At the r2SCAN+rVV10 level, C6H8Cl2N4O8 (space group #14) shows an energy above hull of 771 meV/atom, a cohesive energy of 4.04 eV/atom and a density of 2.03 g/cm³. According to r2SCAN+rVV10, SrLa4Sb5 (space group #71) has an absorption of a small sphere in water (400 to 700 nm) of 12 μm²/μm³ and an absorption of a small sphere in water (700 to 1350 nm) of 8.6 μm²/μm³. At the r2SCAN meta-GGA level, Y6Pt13Al4 (space group #229) shows a states at Fermi level with spin-orbit coupling of 0.27 per eV per atom and a cohesive energy with spin-orbit coupling of 5.85 eV/atom. According to r2SCAN meta-GGA, Sc6SbAs5 (space group C2/m) has an elastic constant (C11) of 158 GPa, an elastic constant (C12) of 46.1 GPa, an elastic constant (C13) of 57.8 GPa, an elastic constant (C22) of 158 GPa, an elastic constant (C23) of 57.7 GPa and an elastic constant (C33) of 146 GPa. According to r2SCAN meta-GGA, Sc5Zr5Sb6 (space group Amm2) has a states at Fermi level with spin-orbit coupling of 0.50 per eV per atom. According to r2SCAN meta-GGA, YTa2CrC4 (space group #63) has a states at Fermi level with spin-orbit coupling of 0.25 per eV per atom and a cohesive energy with spin-orbit coupling of 7.09 eV/atom. According to HSE06 hybrid DFT, K5Ti2F12 (space group #1) has a calculated band gap of 1.27 eV. At the r2SCAN meta-GGA level, ZrFeRh4Zn2 (space group #123) shows a site moments (Zr) of -0.10 μB, a site moments (Fe) of 3.42 μB and a site moments (Rh) of 0.34 μB. According to r2SCAN meta-GGA, SmRuGe (space group Pnma) has an absorption of a small sphere in water (400 to 700 nm) of 13 μm²/μm³ and an absorption of a small sphere in water (700 to 1350 nm) of 4.9 μm²/μm³. According to r2SCAN meta-GGA, SrMnCoP2 (space group #119) has a mean spins with what they induce (Mn) of 3.21 μB and a mean spins with what they induce (Co) of 1.29 μB. According to r2SCAN+rVV10, Ba2Sc2Sb2P (space group #139) has a reflectance (450 nm) of 40 %, a reflectance (550 nm) of 38 %, a reflectance (633 nm) of 37 % and a reflectance (650 nm) of 37 %. At the r2SCAN+rVV10 level, C12H13N3O4 (space group Cc) shows an electrons per atom (filled shells, C 2p) of 2.8, a band centre from the valence band top (filled shells, C 2p) of -5.12 eV, an electrons per atom (filled shells, H 1s) of 0.6, a band centre from the valence band top (filled shells, H 1s) of -6.36 eV, an electrons per atom (filled shells, O 2p) of 4.5 and a band centre from the valence band top (filled shells, O 2p) of -4.12 eV. According to HSE06 hybrid DFT, Ac(OH)2Cl (space group Pnma) has a calculated band gap of 6.43 eV. According to r2SCAN+rVV10, K2BeSiSe4 (space group Fddd) has a volume of 27.2 Å³ per atom. At the r2SCAN meta-GGA level, Ba6Ge2O (space group P21/c) shows an electrons outside the atoms per formula unit of 0.54. At the r2SCAN meta-GGA level, NaLi2RhCl6 (space group #146) shows a formation energy of -1.57 eV per atom. At the r2SCAN meta-GGA level, DyPdGe (space group #44) shows a mean Bader charge (Dy) of 1.63 e, a mean Bader charge (Pd) of -0.99 e and a mean Bader charge (Ge) of -0.64 e. At the r2SCAN meta-GGA level, Bi6SbO12 (space group #148) shows an electrons per atom (filled shells, Sb 5p) of 1.1, a band centre from the Fermi level (filled shells, Sb 5p) of -4.68 eV, an electrons per atom (filled shells, O 2p) of 5.0 and a band centre from the Fermi level (filled shells, O 2p) of -2.51 eV. At the HSE06 hybrid DFT level, Ac2CoMnO6 (space group #225) shows a calculated band gap of 2.05 eV. At the r2SCAN meta-GGA level, Mg2Pd4Pt2P (space group #139) shows a mean Bader charge (Mg) of 1.64 e, a mean Bader charge (Pd) of -0.46 e, a mean Bader charge (Pt) of -0.93 e and a mean Bader charge (P) of 0.45 e. According to r2SCAN meta-GGA, Y3P2S (space group #164) has a states at the Fermi level per eV per atom of its element (Y 4d) of 0.36, a states at the Fermi level per eV per atom of its element (P 3p) of 0.064 and a states at the Fermi level per eV per atom of its element (S 3p) of 0.047. When NiO (R-3m) is measured, the band gap is 3.5 eV (4 K, optical reflectivity). According to HSE06 hybrid DFT, cubic NiO has a calculated least direct gap of 4.99 eV. According to r2SCAN meta-GGA, Mo3Rh4 (space group Immm) has an absorption of a small sphere in water (400 to 700 nm) of 7.1 μm²/μm³ and an absorption of a small sphere in water (700 to 1350 nm) of 2.6 μm²/μm³. At the r2SCAN+U level, LiTlNpBr5 (space group #15) shows a mean Bader charge (Li) of 0.90 e, a mean Bader charge (Tl) of 0.74 e, a mean Bader charge (Np) of 2.01 e and a mean Bader charge (Br) of -0.73 e. At the r2SCAN meta-GGA level, Rh2VSn (space group #139) shows a mean Bader charge (Rh) of -0.83 e, a mean Bader charge (V) of 1.14 e and a mean Bader charge (Sn) of 0.51 e. At the r2SCAN meta-GGA level, ScAgGa2 (space group #62) shows a nearest neighbours (Ag–Ga) of 2.58 Å, a nearest neighbours (Ga–Ga) of 2.60 Å and a nearest neighbours (Sc–Ga) of 2.86 Å. According to r2SCAN meta-GGA, Li2ZrSe2S (space group #71) has an energy above hull of 27 meV/atom, a cohesive energy of 4.39 eV/atom and a density of 4.14 g/cm³. According to r2SCAN meta-GGA, ScHf3V8 (space group #8) has a mean Bader charge (Sc) of 1.43 e, a mean Bader charge (Hf) of 0.93 e and a mean Bader charge (V) of -0.53 e. At the r2SCAN meta-GGA level, Y5Si2B8 (space group #127) shows a calculated band gap of 0.00 eV. At the r2SCAN meta-GGA level, qatranaite (CaZn2(OH)6·2H2O) shows a bulk over shear modulus of 2.13, a longitudinal sound speed of 4.71 km/s, a transverse sound speed of 2.53 km/s, a mean sound speed of 2.82 km/s, a Debye temperature of 401 K and a minimum lattice thermal conductivity of 1.2 W/(m K). At the r2SCAN meta-GGA level, Y2Ni3Ru (space group R-3m) shows a permittivity at 633 nm (ε1) of -4.7 and a permittivity at 633 nm (ε2) of 23. According to r2SCAN meta-GGA, Mg5TaIr6 (space group #71) has a mean Bader charge (Mg) of 1.62 e, a mean Bader charge (Ta) of 1.68 e and a mean Bader charge (Ir) of -1.63 e.